Calculated properties

MACE-MPA-0 (machine-learned potential) predicts that Ca3Au (#62) has an atomic volume of 33.0 Å³/atom. In the lab, it shows a volume of 33.03 Å³/atom (diffraction).
r2SCAN+D3(BJ) gives a neutral S vacancy (site 3 of 3) in Ti2S3Se (P3m1) (24-atom cell) a mean outward NN displacement Δr around the defect of 0.207 angstrom and a largest displacement of a host atom of 0.211 angstrom.
SCAN gives Ga2HfMoO8 (#8) a calculated band-gap energy of 1.89 eV.
PBE gives a (11-20)-oriented Al2AsSb surface (#160) (10.6 Å film) an IP of 4.98 eV.
PBE gives a neutral Mg vacancy in MgO (magnesium oxide) (#225) (54-atom cell, Mg-rich) an E_f of 8.14 eV.
PBE gives La2Ti2O7 (lanthanum dititanate) (#36) a lattice constant a of 3.896 angstrom, a b of 25.84 angstrom and a lattice parameter c of 5.688 angstrom.
PBE predicts that P at the Si position (site 2 of 3) in GeSi5C5Sn (#146) (1 in 10) has a substitution energy of 1.02 eV.
PBE gives a thin (110)-oriented layer of CoAl (cobalt aluminide) (about 8 Å thick, with Ru for the outermost Al) a mean density of states in a window of roughly ±0.2 eV centred on EF of 1.109 states/eV per atom, a DOS spin polarization near EF of -12.03 % and a largest atomic spin magnetic moment of 1.361 Bohr magnetons.
PET-OMat-S (machine-learned potential) predicts that a (11-20) slab of MgGeN2 (magnesium germanium nitride) (#156) (9.7 Å film) has an E_surf of 1.05 J/m².
PBEsol gives Bi at the Te position in a sheet of MoSTe (1 in 12) (remark: doubtful) a total spin moment ms of the cell of 0.493 Bohr magnetons and a largest atomic spin magnetic moment of 0.066 Bohr magnetons.
SevenNet-l3i5 (machine-learned potential) gives Cd at the Cr position in CuAlCr4S8 (#119) (1 in 8) a substitution energy of 1.46 eV.
PBEsol gives InGaN2 (P-4m2) a lattice constant a of 3.337 angstrom and a lattice parameter c of 4.784 angstrom.